Q: What does GGA-PBEsol give for CdAl2Te4 [I422]?
A: The formation energy from the elements is -0.2 eV per atom.

Task: estimate the GGA-PBEsol result for rutile SnO2 [P42/mnm] (+2.4% axial strain in the [100] direction).
Answer: lowest zone-center optical phonon frequency (negative if imaginary) 112.4 cm⁻¹, lattice thermal conductivity at 300 K, averaged over x, y and z 35.63 W m⁻¹ K⁻¹, κ_L perpendicular to c at 300 K 29.64 W m⁻¹ K⁻¹, lattice thermal conductivity parallel to c (300 K) 47.61 W m⁻¹ K⁻¹ and direction-averaged lattice contribution to the thermal conductivity at 300 K with every element isotopically pure 37.44 W m⁻¹ K⁻¹
When unstrained SnO2 (P42/mnm) is measured, the thermal conductivity is 30.3 W/(m K) (ceramic, 311 K, 98% SnO2, bulk density 6.62 g/cm3) and the thermal conductivity is 98 W/(m K) (along c, 300 K). When unstrained SnO2 (rutile, P42/mnm) is measured, the thermal conductivity is 55 W/(m K) (in the basal plane).

Task: estimate the PET-MAD-S 1.6 (machine-learned potential) result for Cs2Mg2PAs [P4mm].
Answer: elastic constant C44 16.12 GPa, Poisson's ratio (Hill) 0.170, speed of sound (longitudinal, polycrystalline) 3.473 km/s, transverse acoustic velocity v_T in polycrystalline form 2.190 km/s and Debye temperature derived from elastic moduli 231.2 K

Task: estimate the PET-OMat-S (machine-learned potential) result for Ba3In2As3P [C2] (at 3 GPa) (remark: without LO-TO splitting).
Answer: maximum zone-center phonon frequency (no LO-TO splitting) 302 cm⁻¹

Task: estimate the r²SCAN result for HfAu2Cu [P4/mmm] (constrained to the TaAu2Cu lattice) (remark: without LO-TO splitting).
Answer: maximum zone-center phonon frequency (no LO-TO splitting) 196 cm⁻¹

Task: estimate the r²SCAN result for RuTe2 [Pa-3] (at p = 1 GPa).
Answer: bulk modulus B_0 126 GPa

Q: What does r²SCAN give for Ag2InO4 [I41/a]?
A: The atomic volume is 12 Å^3/atom.

Task: estimate the GGA-PBEsol result for MgZn2S2Se [P3m1] (biaxial ε_∥ = -0.5%, (0001) plane).
Answer: unit cell dimension a 3.900 angstrom, c-axis length 9.677 angstrom, theoretical density 3.884 g cm⁻³, mean nearest-neighbour distance 2.352 angstrom, shortest Se nearest-neighbour distance 2.422 angstrom and distance from Se to its farthest first-shell neighbor 2.574 angstrom

Task: estimate the PET-OMat-S+D3(BJ) (machine-learned potential) result for CdZn3SeTe3 [Amm2].
Answer: lowest zone-center optical phonon frequency (negative if imaginary) 30.82 cm⁻¹

Task: estimate the vdW-DF2 result for KSc2BiO6 [R3] (at p = 8 GPa).
Answer: atomic volume 14 Å^3/atom

Task: estimate the r²SCAN result for NiO [R-3m].
Answer: atomic volume 9 Å^3/atom
In the lab, NiO (Fm-3m) shows a volume of 9.08 Å³/atom (diffraction).

Q: What does r²SCAN give for wurtzite SiC (-1.5% axial strain in the [0001] direction)?
A: The E(ε) − E(0) is 4.257 meV per atom and the σ (uniaxial, tension positive) is -8.766 GPa.

Q: What does HSE give for Ti3NbAl4 [Pm]?
A: The formation energy from the elements is -0.4 eV per atom.

Q: What does rVV10 give for CuZnSb [Cmcm] (remark: without LO-TO splitting)?
A: The maximum zone-center phonon frequency (no LO-TO splitting) is 216 cm⁻¹.

Q: What does HSE give for alpha-quartz SiO2 [P3221]?
A: The calculated electronic band gap is 7.8 eV.
Experimentally, it has a band gap of 9.0 eV (quartz, approximate).

Q: What does optB88-vdW give for Y4C2SbAs [P-6m2]?
A: The atomic volume is 21 Å^3/atom.